Simulation summary

Ca2PbO4 (#55) was studied in r²SCAN, where its volume per atom equals 13.9 A^3/atom. Measurements on it find a volume of 13.73 Å³/atom (diffraction).